Computed values

We ran DFT (PBEsol) on Al3As2Sb in P3m1 (+0.5% biaxial strain in the (10-10) plane) and found that its volume per atom is 25.0 A^3/atom.
When VWN2 in P-6m2, no. 187 is calculated with DFT (PBEsol), the volume per atom is 9.3 A^3/atom.
When SrTb2Fe6As6 in Immm, no. 71 is calculated with DFT (PBE), the volume per atom is 16.4 A^3/atom.
When ZrSi2O6 in C222 is calculated with rigid-ion Morse (force field), the volume per atom is 17.7 A^3/atom.
When CoPd in P-6m2, no. 187 is calculated with PW91, the volume per atom is 13.4 A^3/atom.
We ran PET-OMAD-S (machine-learned potential) on ZrGe2SiO8 in Cmm2, no. 35 and found that its volume per atom is 9.8 A^3/atom.
When CaF2 in Fm-3m, no. 225 (+3% axial strain in the [001] direction) is calculated with r²SCAN+D3(BJ), the volume per atom is 13.5 A^3/atom. As measured, unstrained CaF2 (Fm-3m) has a volume of 13.59 Å³/atom (298 K, diffraction).
When RuB4 in Pnnm, no. 58 (under 2 GPa) is calculated with MACE-MPA-0 (machine-learned potential), the volume per atom is 8.0 A^3/atom.
We ran DFT (PBEsol) on Ca2Sn2Se3Te3 in Cm, no. 8 and found that its volume per atom is 29.5 A^3/atom.
When Pb2NCl in R-3m, no. 166 (under 2 GPa) is calculated with SevenNet-0 (machine-learned potential), the volume per atom is 22.4 A^3/atom.
When InAlP2 in Cm is calculated with DFT (PBEsol), the volume per atom is 22.8 A^3/atom.
When CsCl-type CaTe is calculated with DFT-LDA, the volume per atom is 27.8 A^3/atom. As measured, CaTe (Fm-3m) has a volume of 31.93 Å³/atom (diffraction).